Calculated properties

We ran MACE-MPA-0 (machine-learned potential) on LiIBr2 [P63/mmc] (-2% uniaxial strain along [1-100]) and found that its volume is 31 Å3/atom.

When Mn2PtPd [P4/mmm] is calculated with PBEsol (remark: not the ground state), the volume is 14 Å3/atom.

When orthorhombic ordered Sn₀.₂₅Ge₀.₁₂₅Si₀.₆₂₅ [#35] is calculated with SCAN, the volume is 24 Å3/atom.

In experiments on SeOF2 (Pca21), the volume is 16.44 Å³/atom (diffraction). When triclinic SeOF₂ (seleninyl fluoride) [#1] is calculated with rVV10, the volume is 17 Å3/atom.

When Si5GeSn4 [R3m] (at 4 GPa) is calculated with MACE-MPA-0 (machine-learned potential), the volume is 25 Å3/atom.

When ReAlSn [P4/nmm] is calculated with r2SCAN, the volume is 17 Å3/atom.

When tetragonal Ag₂Cu₂TiTe₄ [#121] is calculated with PBE0, the volume is 27 Å3/atom.

We ran rSCAN on Mg3HgS3Te [Pmm2] and found that its volume is 26 Å3/atom.

We ran HSE06 on trigonal PdAg₂ [#164] and found that its volume is 17 Å3/atom.

When MoPd2Ir [Cmcm] is calculated with PBEsol, the volume is 14 Å3/atom.

When tetragonal MgTaRh₂ [#123] is calculated with LDA, the volume is 15 Å3/atom.

We ran r2SCAN on orthorhombic ordered Sn₀.₅Si₀.₅O₂ [#17] and found that its volume is 18 Å3/atom.

When rhombohedral ScI₃ (scandium iodide) [#148] is calculated with HSE06+D3, the volume is 40 Å3/atom.

When unstrained Co2Si (Pnma) is measured, the volume is 10.89 Å³/atom (diffraction). We ran r2SCAN on cubic Co₂Si (dicobalt silicide) [#225] (-1% biaxial strain in the (001) plane) and found that its volume is 12 Å3/atom.

When orthorhombic B₂PSb [#26] is calculated with PET-OMat-S (machine-learned potential), the volume is 15 Å3/atom.

When ZnAu2Al [P4/mmm] is calculated with r2SCAN+SOC, the volume is 16 Å3/atom.

When monoclinic Fe₂CoGe [#12] is calculated with HSE06, the volume is 13 Å3/atom.

Measurements on Rb0.5Li0.5F (C2/c) find a volume of 15.92 Å³/atom (diffraction). When orthorhombic ordered Rb₀.₅Li₀.₅F [#63] is calculated with BEEF-vdW, the volume is 17 Å3/atom.

We ran r2SCAN on monoclinic SnSi₂O₆ [#5] and found that its volume is 14 Å3/atom.

When tetragonal Mo₃Cr₅ [#123] is calculated with PET-OMat-S (machine-learned potential), the volume is 13 Å3/atom.

We ran HSE06 on rhombohedral SbInO₃ [#161] (remark: doubtful: this method may have relaxed the cell to another structure than the given one) and found that its volume is 16 Å3/atom.

When trigonal BaCaOsO₆ [#143] is calculated with MACE-MPA-0 (machine-learned potential), the volume is 14 Å3/atom.

We ran PET-MAD-S 1.6 (machine-learned potential) on WSiC2 [R3m] and found that its volume is 11 Å3/atom.

We ran PBEsol on orthorhombic ZnInNO [#26] and found that its volume is 14 Å3/atom.